Simulation summary

HSE06 gives Na2PbGeSe4 in Cm (+1.5% biaxial strain in the (010) plane) (remark: without LO-TO splitting) a maximum zone-center phonon frequency (no LO-TO splitting) of 278 cm⁻¹.
r2SCAN predicts that Mg6HfO8 in Fm-3m (remark: without LO-TO splitting) has a maximum zone-center phonon frequency (no LO-TO splitting) of 698 cm⁻¹.
r2SCAN predicts that tetragonal LaAgOSe in P4/nmm (-1% strain applied along the [001] axis) (remark: without LO-TO splitting) has a maximum zone-center phonon frequency (no LO-TO splitting) of 435 cm⁻¹.
PET-OMAD-S (machine-learned potential) gives tetragonal SiSe2 in I-42d (external pressure of 3 GPa) (remark: without LO-TO splitting) a maximum zone-center phonon frequency (no LO-TO splitting) of 448 cm⁻¹. When SiSe2 (bulk chain structure of edge-sharing tetrahedra, Ibam) at ambient pressure is measured, the highest zone-centre phonon is 515 cm⁻¹ (Raman).
PBEsol gives Cu3SbS4 in P-43m (remark: without LO-TO splitting) a maximum zone-center phonon frequency (no LO-TO splitting) of 311 cm⁻¹. Measurements on Cu3SbS4 (I-42m) find a highest zone-centre phonon of 344 cm⁻¹ (film, Raman).
PBEsol gives tetragonal ordered AgBr0.2I0.8 in I4/mmm (remark: without LO-TO splitting) a maximum zone-center phonon frequency (no LO-TO splitting) of 125 cm⁻¹.
LDA gives monoclinic TiTe3 in P21/m (external pressure of 8 GPa) (remark: without LO-TO splitting) a maximum zone-center phonon frequency (no LO-TO splitting) of 286 cm⁻¹.
HSE06 gives monoclinic AlGa3N3Sb in Cm (remark: without LO-TO splitting) a maximum zone-center phonon frequency (no LO-TO splitting) of 886 cm⁻¹.
PBEsol gives Hf2MoN in Immm (remark: without LO-TO splitting) a maximum zone-center phonon frequency (no LO-TO splitting) of 730 cm⁻¹.
PET-MAD-S 1.6 (machine-learned potential) gives tetragonal SrAl3Si in I4mm (remark: without LO-TO splitting) a maximum zone-center phonon frequency (no LO-TO splitting) of 351 cm⁻¹.
PBEsol gives tetragonal TaMnRh2 in P4/mmm (remark: without LO-TO splitting) a maximum zone-center phonon frequency (no LO-TO splitting) of 250 cm⁻¹.
HSE06 gives trigonal Rb3ClBr2 in P-3m1 (remark: without LO-TO splitting) a maximum zone-center phonon frequency (no LO-TO splitting) of 132 cm⁻¹.
PBEsol predicts that tetragonal YNb2Ni2 in I4/mmm (remark: without LO-TO splitting) has a maximum zone-center phonon frequency (no LO-TO splitting) of 260 cm⁻¹.
HSE06 predicts that cubic VCu7 in Fm-3m (remark: without LO-TO splitting) has a maximum zone-center phonon frequency (no LO-TO splitting) of 271 cm⁻¹.
HSE06+D3(BJ) gives NbS2 in P63/mmc (remark: without LO-TO splitting) a maximum zone-center phonon frequency (no LO-TO splitting) of 448 cm⁻¹. As measured, NbS2 (3-layer polytype, R3m) has a highest zone-centre phonon of 450 cm⁻¹ (Raman spectroscopy).
PBEsol gives cubic TiNbMo4 in F-43m (remark: without LO-TO splitting) a maximum zone-center phonon frequency (no LO-TO splitting) of 373 cm⁻¹.